{"formula": "NiZrSnS₃", "sg": "P2₁/m", "xc": "r²SCAN+rVV10", "formation energy per atom [eV/atom]": -1.0}
{"formula": "InVO₂(SeO₃)₂", "sg": "Pm", "xc": "r2SCAN", "formation energy per atom [eV/atom]": -1.5}
{"formula": "LaF₃ (10-11) surface", "sg": "P6₃/mmc", "case": "F-terminated, with 2 F beneath, from the bulk band edges", "xc": "r2SCAN", "ionization potential (IP) [eV]": 8.7, "measured": "LaF3 (P-3c1): ionisation energy 11.7 eV (film, ultraviolet photoemission threshold)"}
{"formula": "Ca₂Ge", "sg": "Fm-3m", "case": "Cr on the Ca site", "xc": "r²SCAN with HSE06 band edges", "ZPL of the conduction-band-to-defect transition (initial charge state +1) [eV]": 0.61, "relaxation energy for electron capture in charge state +1 [eV]": 0.17, "mean phonon energy Eph for capture of an electron by the +1 charge state [meV]": 19, "HR factor S, lower limit (e⁻ capture, charge state +1)": 9.1, "classical barrier for nonradiative electron capture in the +1 charge state [eV]": 0.29, "PL peak position for radiative electron capture by the +1 charge state [eV]": 0.45}